DFT results

## cristobalite-type boron arsenate, at p = 5 GPa
vdW-DF-cx results
computed band gap: 4.4 eV

## wurtzite zinc monoxide (P6_3mc, hexagonal)
HSE06@PBE results
computed band gap: 2.6 eV
measured: band gap = 3.3 eV (adamantine, 300 K)

## ordered SrSe0.25S0.75 (Pm-3m, cubic)
r²SCANh results
computed band gap: 3.3 eV

## wurtzite magnesium telluride (P6_3mc, hexagonal)
HSE06 results
computed band gap: 3.3 eV
measured: band gap = 3.49 eV (β, wurtzite, direct)

## AlBAs2 (P-4m2, tetragonal)
PW91 results
computed band gap: 0.7 eV

## VNbCN (R3m)
LDA (VWN) results
computed band gap: 0.0 eV

## Nb3Ti (P4/mmm, tetragonal), in the TiW3 lattice
PBE results
computed band gap: 0.0 eV

## vacancy-ordered double perovskite caesium hexachlorogermanate, in the Cs2SnCl6 lattice
r2SCAN results
computed band gap: 2.7 eV

## orthorhombic silicon(IV) sulfide, under biaxial strain of +2.4% in the (100) plane
HSE06@PBE results
computed band gap: 3.7 eV

## BN (P-6m2), -3% biaxial strain in the (0001) plane, other dimensions held
GW (G0W0@PBE) results
computed band gap: 6.2 eV
measured: unstrained BN (P-6m2): optical gap = 6.04 eV (deep-UV cryogenic micro-photoluminescence of the exciton)

## TaSiB2 (R-3m, rhombohedral)
r2SCAN results
computed band gap: 0.0 eV

## Al2InAs3 (I-4m2, tetragonal)
PBEsol results
computed band gap: 1.0 eV

## rock salt hafnium(III) nitride (Fm-3m, cubic), under biaxial strain of -2.4% in the (110) plane
PBEsol results
computed band gap: 0.0 eV
measured: unstrained HfN (Fm-3m): band gap = 0 eV (a metal, no gap)

## perovskite potassium metatantalate
HSE06 results
computed band gap: 3.5 eV
measured: band gap = 3.42 eV

## CoAl (Pm-3m), on the lattice of IrAl
LDA results
computed band gap: 0.0 eV
measured: unstrained CoAl (Pm-3m): band gap = 0 eV (metallic, no gap)

## LiBGeO4 (I-4, tetragonal), at p = 6 GPa
HSE06@PBE results
computed band gap: 6.9 eV

## ordered Zn0.25Cd0.75Te (P-43m, cubic)
HSE06+D3(BJ) results
computed band gap: 1.7 eV

## C (carbon) (R-3m, rhombohedral), -3% biaxial strain parallel to (0001), zero out-of-plane strain
LDA results
computed band gap: 0.0 eV
measured: unstrained C (diamond, Fd-3m): band gap = 5.5 eV (298 K)

## Ni2CaSi2 (I4/mmm, tetragonal)
PBE results
computed band gap: 0.0 eV

## 2H-NbLiS2 (P6_3/mmc, hexagonal), under uniaxial strain of -0.5% in the [0001] direction
HSE06 results
computed band gap: 1.1 eV

## alpha-gallium mononitride, at p = 3 GPa
HSE06@PBE results
computed band gap: 3.3 eV
measured: GaN (hexagonal, P63mc) at ambient pressure: band gap = 3.5 eV (0 K)

## Mg2GeO4 (Fd-3m)
PBEsol results
computed band gap: 3.2 eV
measured: Mg2GeO4 (spinel, Fd-3m): optical gap = 5.1 eV (film, spectroscopic ellipsometry)

## TiAlCN (P3m1, trigonal)
PBEsol results
computed band gap: 0.0 eV

## cubic zinc monoselenide, under biaxial strain of +1% in the (110) plane
mBJ results
computed band gap: 2.7 eV
measured: unstrained ZnSe (F-43m): band gap = 2.58 eV (298 K)

## Al2Ru3Ti (P-3m1, trigonal)
r2SCAN results
computed band gap: 0.0 eV

## hexagonal diamond elemental silicon (P6_3/mmc, hexagonal), uniaxial ε_[11-20] = +1.5%, ε_⊥ = 0
r2SCAN results
computed band gap: 0.4 eV
measured: unstrained Si (4-layer polytype, P63/mmc): band gap = 1.2 eV (optical transmission)

## cubic antiperovskite Sr3NSb, under biaxial strain of +2.4% in the (111) plane
PW91 results
computed band gap: 0.2 eV
measured: unstrained Sr3NSb (Pm-3m): band gap = 1.15 eV (powder, diffuse reflectance)

## TiV2CN2 (P-6m2)
PBEsol results
computed band gap: 0.0 eV

## zinc blende cadmium(II) telluride (F-43m, cubic), at p = 4.5 GPa
HSE03 results
computed band gap: 1.6 eV
measured: CdTe (F-43m) at ambient pressure: band gap = 1.5 eV (bulk)

## cuprite red copper oxide
WC results
computed band gap: 0.5 eV
measured: band gap = 2.1 eV (298 K)

## antifluorite dilithium selenide (Fm-3m, cubic), at p = 4 GPa
GW (G0W0@PBEsol) results
computed band gap: 4.3 eV

## rutile-type ruthenia, under biaxial strain of +3% in the (001) plane
PBEsol results
computed band gap: 0.0 eV
measured: unstrained RuO2 (P42/mnm): band gap = 0 eV (a metal, no gap)